DFT results

Within DFT (PBEsol), TaNb2Sb3 in I41md is found to have a softest optical mode frequency at q = 0 (negative if unstable) of 42.80 1/cm. ordered In0.8Ga0.2P0.8As0.2 in Imm2 (cell parameters taken from In4GaP4Sb) was studied in DFT (PBEsol) (remark: without LO-TO splitting), where its ω_max(Γ) equals 320 1/cm. Within MACE-MPA-0 (machine-learned potential), ordered Mg0.25Cd0.25Hg0.25Zn0.25Te in Pm (remark: without LO-TO splitting) is found to have an ω_max(Γ) of 224 1/cm. BaNi2Si2Y in P4mm was studied in DFT (PBEsol), where its D_calc equals 5.477 g cm⁻³, its mean nearest-neighbour distance equals 2.556 Å, its unit cell dimension a equals 4.035 Å, its lattice parameter c equals 7.445 Å and its average Y-site bond length (9 nearest neighbors) equals 2.934 Å. VW2S4 in C2/m was studied in DFT (PBEsol), where its ΔE_f equals -0.75 eV/atom. Within DFT (LDA), AsLaMn in P4/nmm is found to have a net magnetization of 0.35 μB/atom. Within SCAN+rVV10, PtSSe3Zr in P3m1 ((0001) biaxial strain, ε = +2.25%) is found to have a volume per atom of 23.5 A^3/atom. Within r²SCAN+rVV10, Mg3SSe2 in Immm (+1% biaxial strain in the (001) plane) is found to have a theoretical band-gap energy of 2.67 eV. Within DFT (LDA), anticotunnite lithium oxide (remark: doubtful: it includes the strain energy of another functional's geometry) is found to have a ΔE_f of -2.05 eV/atom. Measurements on Li2O (anti-CaF2 type, Fm-3m) find a formation enthalpy of -599.1 kJ/mol, or -2.07 eV/atom. Within DFT (PBEsol), AlCuNi2 in I4/mmm is found to have a bulk resistivity at room temperature of 4.2 μΩ cm. Within PET-OMat-S (machine-learned potential), InIrMgZr in F-43m ((001) biaxial strain, ε = -1.5%) is found to have a softest optical mode frequency at q = 0 (negative if unstable) of 128.0 1/cm. Within DFT (r2SCAN), BrCl2GaRb in P1 is found to have a volume per atom of 34.0 A^3/atom. Ga2MgN4Sn in I-42m was studied in PET-OMAD-S+D3(BJ) (machine-learned potential), where its softest optical mode frequency at q = 0 (negative if unstable) equals 166.3 1/cm. Within DFT (PBEsol), Mo3TaV4 in P4/mmm is found to have a softest optical mode frequency at q = 0 (negative if unstable) of 119.5 1/cm, a phonon-limited in-plane resistivity ρ_ab at 300 K of 11.42 μΩ cm, a phonon contribution to the c-axis resistivity at 300 K of 10.90 μΩ cm, an electron-phonon coupling constant λ of 0.734 and a conduction-electron mean free path at 300 K of 5.582 nm. TiSi3C4 in P3m1 (at 2.5 GPa) was studied in DFT (r2SCAN) (remark: without LO-TO splitting), where its ω_max(Γ) equals 886 1/cm. PtRu in R-3m was studied in DFT (PBEsol), where its volume per atom equals 14.2 A^3/atom. Within rVV10+SOC, FeNiPt8 in P2/m is found to have an electronic DOS in a window of about ±0.4 eV centered on the Fermi energy of 1.167 states/eV per atom, a maximum local spin moment of 2.943 μB and a highest atom-resolved orbital moment m_L in absolute value of 0.064 μB. Within LC-ωPBE, Li2SiSSe2 in Imm2 is found to have a theoretical E_g^dir of 6.328 eV, a shear modulus (VRH average) of 15.55 GPa, a Hill Young's modulus E_H of 41.39 GPa, a Hill-averaged Poisson ratio of 0.331, a polycrystalline longitudinal elastic wave velocity v_l of 4.460 km s⁻¹ and a polycrystalline transverse sound velocity of 2.241 km s⁻¹. Within PBEsol+SOC, lithium monoboride (LiB) in P63/mmc (cell parameters taken from IrB) is found to have an electronic DOS in a window of about ±0.2 eV centered on the Fermi energy of 0.422 states/eV per atom and a mean magnitude of the group velocity on the Fermi surface of 5.715 10⁵ m/s. Au3Mo in R-3m (cell parameters taken from MoPd3) was studied in hybrid DFT (HSE06), where its softest optical mode frequency at q = 0 (negative if unstable) equals 62.75 1/cm. InZn in I41/amd was studied in DFT (PBEsol), where its electronic DOS in a window of about ±0.2 eV centered on the Fermi energy equals 0.348 states/eV per atom, its mean magnitude of the group velocity on the Fermi surface equals 15.50 10⁵ m/s, its direction-averaged Drude plasma frequency equals 11.16 eV, its in-plane Drude plasma frequency equals 10.69 eV, its intraband plasma energy for polarisation parallel to the c axis equals 12.05 eV and its directionally averaged resistivity–mean free path product equals 6.402 10⁻¹⁶ Ω m². Within DD-PBE0, ordered In0.5Ga0.5Se in P3m1 (at p = 1.5 GPa) is found to have a theoretical E_g^dir of 1.196 eV. Se4SnZn2 in I-4 (at p = 6 GPa) was studied in MACE-MPA-0 (machine-learned potential), where its volume per atom equals 23.5 A^3/atom. Within hybrid DFT (HSE06), indium phosphate (InPO4) in I-4 is found to have a theoretical band-gap energy of 5.37 eV. When InPO4 (Cmcm) is measured, the band gap is 3.8 eV. Within rVV10, Hf2Te6Ti in C2/m is found to have a ΔE_f of -0.71 eV/atom. LaMoN3 in Pmc21 (-0.8% [010] uniaxial strain) was studied in DFT (r2SCAN) (remark: without LO-TO splitting), where its ω_max(Γ) equals 933 1/cm. 27R-silicon carbide (-3% [1-100] uniaxial strain) was studied in MACE-MPA-0 (machine-learned potential) (remark: without LO-TO splitting), where its ω_max(Γ) equals 879 1/cm. Experimentally, unstrained SiC (3-layer polytype, F-43m) has a highest zone-centre phonon of 795 cm⁻¹ (Raman). NBrCl in P-1 (+1.6% biaxial strain in the (100) plane) was studied in G0W0+BSE, where its binding energy E_b of the lowest-energy direct exciton equals 1.866 eV, its E_X (lowest bright state) equals 4.213 eV and its refractive index at 589 nm including excitonic effects equals 1.920. Within AM05, AuHfScZn in P4mm (remark: doubtful) is found to have an electronic DOS in a window of about ±0.2 eV centered on the Fermi energy of 0.849 states/eV per atom and a mean magnitude of the group velocity on the Fermi surface of 2.746 10⁵ m/s. Within r²SCAN+SOC, Cu2LaY in P4/mmm (remark: doubtful) is found to have a mean magnitude of the group velocity on the Fermi surface of 4.705 10⁵ m/s. HfMgO6Sc2 in R-3 was studied in DD-PBE0+SOC, where its theoretical band-gap energy equals 7.30 eV. Within rVV10, GeTe2 in I4/mmm (remark: without LO-TO splitting) is found to have an ω_max(Γ) of 162 1/cm.